When CdZr₂N [R3m, #160] is calculated with PET-OMat-S (machine-learned potential), the elastic stiffness coefficient c44 is 38.58 GPa, the Poisson's ratio (Hill) is 0.289, the polycrystalline longitudinal sound velocity is 4.963 km/s, the transverse elastic wave velocity in the polycrystal is 2.702 km/s and the elastic Debye temperature θ_D is 343.7 K.

We ran GGA-PBEsol on zircon-type lutetium phosphate and found that its elastic stiffness coefficient c44 is 81.58 GPa, its Poisson's ratio (Hill) is 0.301, its polycrystalline longitudinal sound velocity is 6.235 km/s, its transverse elastic wave velocity in the polycrystal is 3.326 km/s and its elastic Debye temperature θ_D is 490.8 K. When it is measured, the C44 is 84.6 GPa (Brillouin scattering), the Poisson's ratio is 0.31 (Hill average of elastic constants measured by Brillouin scattering), the longitudinal speed of sound is 6.396 km/s (single crystal, Hill average of earlier measured single-crystal elastic constants), the transverse speed of sound is 3.351 km/s (single crystal, Hill average of earlier measured single-crystal elastic constants) and the Debye temperature is 495 K (as a Hill average, from the elastic constants).

When Y3PtGa3Si2 [P-62m] is calculated with SevenNet-0 (machine-learned potential), the elastic stiffness coefficient c44 is 32.99 GPa, the Poisson's ratio (Hill) is 0.384, the polycrystalline longitudinal sound velocity is 4.020 km/s, the transverse elastic wave velocity in the polycrystal is 1.742 km/s and the elastic Debye temperature θ_D is 217.2 K.

We ran MACE-MPA-0 (machine-learned potential) on CoRu₃Ni₄ [P4/mmm, #123] and found that its elastic stiffness coefficient c44 is 154.7 GPa, its Poisson's ratio (Hill) is 0.300, its polycrystalline longitudinal sound velocity is 6.240 km/s, its transverse elastic wave velocity in the polycrystal is 3.334 km/s and its elastic Debye temperature θ_D is 482.0 K.

We ran GGA-PBEsol on Y₃Sc₂AlN₆ [P4/mmm, #123] and found that its elastic stiffness coefficient c44 is 140.5 GPa, its Poisson's ratio (Hill) is 0.202, its polycrystalline longitudinal sound velocity is 8.450 km/s, its transverse elastic wave velocity in the polycrystal is 5.162 km/s and its elastic Debye temperature θ_D is 730.4 K.

We ran GGA-PBEsol on CaPdTe [I4₁md, #109] and found that its elastic stiffness coefficient c44 is 11.19 GPa, its Poisson's ratio (Hill) is 0.379, its polycrystalline longitudinal sound velocity is 3.827 km/s, its transverse elastic wave velocity in the polycrystal is 1.687 km/s and its elastic Debye temperature θ_D is 195.5 K.

When Sc₃ZrAs₂ [P-4m2, #115] is calculated with PET-MAD-S 1.6 (machine-learned potential), the elastic stiffness coefficient c44 is 44.73 GPa, the Poisson's ratio (Hill) is 0.268, the polycrystalline longitudinal sound velocity is 5.261 km/s, the transverse elastic wave velocity in the polycrystal is 2.961 km/s and the elastic Debye temperature θ_D is 361.1 K.

When LiYTe₂ [R-3m, #166] is calculated with PET-OMAD-S (machine-learned potential), the elastic stiffness coefficient c44 is 19.06 GPa, the Poisson's ratio (Hill) is 0.202, the polycrystalline longitudinal sound velocity is 3.346 km/s, the transverse elastic wave velocity in the polycrystal is 2.045 km/s and the elastic Debye temperature θ_D is 222.7 K.